First-principles data

PET-OMat-S+D3(BJ) (machine-learned potential) gives the (100) face of Cs2AgAuCl2Br4 (#139) (7.5 Å thick) a specific surface energy of 0.21 J m⁻².
SOGGA gives LiWF6 (#225) a density of states within about 0.4 eV of the Fermi energy of 0.977 states/eV per atom.
r²SCAN+SOC predicts that Ti substituting for V (site 1 of 2) in TaV3Mo4 (Pmmm) (1 in 12) has a substitution energy of 0.32 eV.
PET-OMat-S (machine-learned potential) gives W3GeSi5 (Fmm2) a ΔEf of -0.25 eV/atom.
DFT-LDA predicts that a neutral arsenic-site vacancy (VAs) (site 1 of 2) in Ga2Al2As3Sb (#35) (32-atom supercell) has a computed maximum gap around the Fermi energy of 0.299 eV and a computed electronic gap between occupied and empty levels of 0.000 eV.
r²SCAN predicts that Cs3SnSb3 (Cm) has a computed band-gap energy of 0.00 eV.
rVV10+U gives NpSeO5 (#11) a highest spin moment of any atom of 0.814 μ_B.
r²SCAN gives an ultrathin sheet of Ga2SeS a computed band-gap energy of 2.67 eV.
HSE predicts that the (010) face of MgPb2SnSe4 (#12) (10.4 Å thick) has a CBM depth below vacuum of 3.96 eV.
HSE predicts that a neutral selenium-site vacancy (VSe) (site 3 of 7) in Sn2Pt3S3Se7 (#156) (45-atom supercell) has a density of states within about 0.4 eV of the Fermi energy of 0.066 states/eV per atom.
r²SCAN+SOC predicts that Sr2Mg4Sn3Bi (#115) has a density of states within about 0.4 eV of the Fermi energy of 0.147 states/eV per atom.
r²SCAN predicts that IrPb4 (#125) has a mass density of 12.67 g cm⁻³, an average distance from each atom to its closest neighbor of 2.879 Å, a lattice parameter a of 6.666 Å, a c lattice constant of 6.021 Å and an average distance from Pb to its 2 nearest neighbors of 2.879 Å.
DFT-LDA predicts that an ultrathin sheet of InGaS2 (#8) (number of layers: 1) (remark: doubtful) has an IP of 5.62 eV.
r²SCAN gives an iridium dopant on a silicon site (IrSi) in cubic perovskite SrSiO3 (12.5% Ir substitution) a net spin magnetic moment per cell of 1 μ_B and a highest spin moment of any atom of 0.431 μ_B.
HSE gives a lead dopant on an aluminum site (PbAl) in HAlSO5 (#15) (on 1 of 4 sublattice sites) a computed maximum gap around the Fermi energy of 4.416 eV, a computed electronic gap between occupied and empty levels of 1.343 eV, a net spin magnetic moment per cell of 1 μ_B and a highest spin moment of any atom of 0.237 μ_B.
r²SCAN predicts that MnCo2InN (#10) (remark: not the ground state) has a density of states within about 0.4 eV of the Fermi energy of 0.474 states/eV per atom, a spin polarization near EF of -49.80 % and a highest spin moment of any atom of 3.081 μ_B.
optPBE-vdW gives the (101) face of LaRhNiSnAs (#129) (11.9 Å thick) (remark: doubtful: it includes the strain energy of another functional's geometry) a specific surface energy of 1.04 J m⁻².
HSE predicts that the (001) face of CoCu2Al8 (#12) (5.0 Å thick) has a work function of 4.10 eV.
GGA-PBEsol gives Sc2Ga2Al (#127) a density of states within about 0.4 eV of the Fermi energy of 0.499 states/eV per atom.
r²SCAN gives La2Pd3Zn4Al (P-4m2) a lattice parameter a of 4.138 Å and a c lattice constant of 11.34 Å.
GGA-PBEsol gives a neutral Se vacancy in Ag2HgSe2 (C2/m) (35-atom cell, from the pure elements) a formation energy of 1.31 eV.
GFN1-xTB (tight binding) predicts that SnSi6C2Ge5 (#1) has a density of states within about 0.4 eV of the Fermi energy of 0.104 states/eV per atom.
SG4 predicts that ZrTiV4N2 (#74) has a density of states within about 0.4 eV of the Fermi energy of 0.824 states/eV per atom and a formation energy referenced to the P4/nmm phases of TiV2N and ZrV2N of 29.87 meV per atom.
HSE predicts that a slab model of the (110) surface of GdCu2In (approximately 9 Å thick, with Ti on the outermost Gd sites) has a computed band-gap energy of 0.00 eV.
GGA-PBEsol gives a neutral phosphorus-site vacancy (VP) in Sc2PAs (#194) (32-atom supercell) a density of states within about 0.4 eV of the Fermi energy of 0.331 states/eV per atom.
HSE gives a nickel dopant on a copper site (NiCu) in stannite-type Cu2CdSnSe4 (on 1 of 8 sublattice sites) a computed maximum gap around the Fermi energy of 0.412 eV, a computed electronic gap between occupied and empty levels of 0.412 eV, a net spin magnetic moment per cell of 1 μ_B and a highest spin moment of any atom of 0.947 μ_B. Experiment gives undoped Cu2CdSnSe4 (I-42m) a band gap of 0.96 eV.
HSE gives HfZrO4 (#31) a median optical transition energy of 9.837 eV.
vdW-DF2 gives the (100) face of Cu8P (#139) (15.1 Å thick) a density of states within about 0.2 eV of the Fermi energy of 0.326 states/eV per atom.
r²SCAN gives the (001) face of IrSbAs (#14) (11.7 Å thick) a computed band-gap energy of 0.00 eV. In experiments on bulk IrSbAs (phase not stated), the band gap is 0.4 eV (ceramic, approximate thermal gap, sintered sample, data up to 800 K, resistivity versus temperature).
DFT-LDA predicts that the (100) surface of In5P4Sb (Imm2) (8.5 Å film) has an IP of 5.18 eV.
GGA-PBEsol predicts that a nickel dopant on a magnesium site (NiMg) in β-Mg2Si (on 1 of 16 sublattice sites) has a computed electronic gap between occupied and empty levels of 0.000 eV.
GGA-PBEsol predicts that the (001) face of La5Ir2 (#15) (7.3 Å thick) has a specific surface energy of 1.00 J m⁻².